compound & space group & system & method & result & experiment \\
\hline
WMoN2 (tungsten molybdenum nitride) & Pmm2, #25 & - & PET-OMat-S (machine-learned potential) & Voigt–Reuss–Hill shear modulus 133.5 GPa; polycrystalline Young's modulus (Hill) 355.7 GPa; Poisson's ratio (Voigt–Reuss–Hill average) 0.332; longitudinal wave speed c_L in a polycrystal 6.532 km s⁻¹; transverse sound velocity v_t of the polycrystalline aggregate 3.275 km s⁻¹; θ_D from the mean sound velocity 503.2 K & - \\
ZrSc2B6 (zirconium scandium boride) & R-3m, #166 & - & DFT (PBEsol) & density 4.568 g/cm3; mean nearest-neighbour distance 2.044 Å; lattice constant a 5.433 Å; c lattice constant 10.49 Å; average bond length from Zr to its 12 closest atoms 2.518 Å; average bond length from Sc to its 12 closest atoms 2.517 Å & - \\
chalcopyrite NaPN2 & I-42d, #122 & - & DFT (PBEsol) & density 3.136 g/cm3; mean nearest-neighbour distance 1.835 Å; lattice constant a 4.973 Å; c lattice constant 7.018 Å; ⟨d_NN⟩ (Na site, 4-fold coordination) 2.402 Å & a = 4.972, c = 6.976 Å (quoted from Landskron et al.) \\
HfNbC2 (hafnium niobium carbide) & R-3m, #166 & in the unit cell of HfZrC2 & DFT (r2SCAN) & lowest zone-centre optic mode frequency (negative when imaginary) 112.2 cm⁻¹ & - \\
WMoCuAl5 intermetallic & P4/mmm, #123 & - & PET-OMat-S (machine-learned potential) & formation energy per atom -0.2 eV/atom & - \\
palladium & - & under 15 GPa pressure & DFT (PBEsol) & DOS within ~0.2 eV of E_F 1.985 states/eV per atom; average v_F 3.209 10⁵ m/s; direction-averaged Drude plasma frequency 7.978 eV; product of resistivity and electron mean free path, averaged over directions 3.832 10⁻¹⁶ Ω m² & Pd (Fm-3m) at ambient pressure: plasma energy = 6.5 eV (crystalline, Drude fit) \\
TiAgAl2 & P4/mmm & - & DFT (r2SCAN) & average volume per atom 16 Å³ per atom & - \\
B2 VRu & Pm-3m, #221 & +5.4% [001]/[110] shear strain & TPSS & DOS within ~0.2 eV of E_F 1.571 states/eV per atom; average v_F 3.050 10⁵ m/s; strain energy per atom 14.29 meV atom⁻¹; stress in shear 6.138 GPa & - \\